Computed values

| compound | space group | system | method | remark | average volume per atom [A^3/atom] | expt. |
|---|---|---|---|---|---|---|
| orthorhombic Pt4AgTiCu4 | Pmmm | - | MACE-MPA-0 (machine-learned potential) | - | 14.4 | - |
| trigonal Ti3NbAl2C2 | P3m1 | - | r²SCAN | - | 14.0 | - |
| tetragonal CrV2ScN | P4/mmm | - | GGA-PBEsol | - | 12.4 | - |
| tetragonal Nb3Pd2 | I4/mmm | +3% biaxial strain in the (001) plane | PET-OMat-S (machine-learned potential) | - | 17.4 | - |
| Co2C | Pnnm | -2.25% biaxial strain in the (001) plane | MS-B86bl | - | 8.7 | unstrained Co2C (Pnnm): volume 9.38 Å³/atom (diffraction) |
| tetragonal TiPd3 | I4/mmm | - | GGA-PBEsol | doubtful: it relaxed to a cell whose proportions differ from the given one's by over 8% | 14.5 | TiPd3 (Pm-3m): volume 13.94 Å³/atom (diffraction) |
| orthorhombic B3AlP3As | Amm2 | at 4.5 GPa | rSCAN | - | 13.9 | - |
| 1T-MoTe2 | - | - | rVV10 | - | 26.6 | MoTe2 (P63/mmc): volume 24.96 Å³/atom (diffraction) |
| monoclinic Al2BiSbTe4 | P2/m | - | TM | doubtful: it relaxed to a cell whose proportions differ from the given one's by over 8% | 26.6 | - |
| trigonal Sb2Se3 | P-3m1 | - | r²SCAN+D3(BJ) | - | 27.6 | Sb2Se3 (Pnma): volume 27.09 Å³/atom (diffraction) |
| orthorhombic LaAl2GaN4 | Pmm2 | - | r²SCAN | - | 12.9 | - |
| hexagonal Zr3CuPtNiAl3 | P-6 | - | EAM (force field) | - | 17.2 | - |
| wurtzite CdSe | P63mc | - | r²SCAN | - | 28.9 | volume 28.05 Å³/atom (diffraction) |
| orthorhombic CdSi | Cmcm | - | GGA-PBEsol | doubtful: the cell's symmetry or starting geometry may have kept it from a lower structure | 21.5 | - |
| monoclinic Al2BiAsTe4 | P2/m | - | GGA-PBEsol | - | 26.5 | - |
| triclinic In5SnBi2SbTe | P1 | - | r²SCAN | - | 37.1 | - |
| MgBiSbF8 | Cm | - | HSE06+D3(BJ) | - | 14.0 | - |
| rhombohedral Ta2Co3Cu | R-3m | - | HSE12 | - | 12.6 | - |
| monoclinic GaSeCl | P21/m | - | LDA | - | 24.3 | - |
| monoclinic Ag2CdThTe4 | P2/m | - | r²SCAN | - | 29.6 | - |
| FeB-type TiSi | Pnma | +1% biaxial strain in the (001) plane | SevenNet-l3i5 (machine-learned potential) | - | 15.1 | - |
| KC2N2Br | C2/m | - | WC | - | 25.4 | - |
| orthorhombic HfNbV2C4 | Cmmm | - | TM | - | 10.4 | - |
| rhombohedral RbCO3 | R-3c | -2.4% biaxial strain in the (11-20) plane | HSE | - | 20.3 | unstrained RbCO3 (P21/c): volume 15.37 Å³/atom (diffraction) |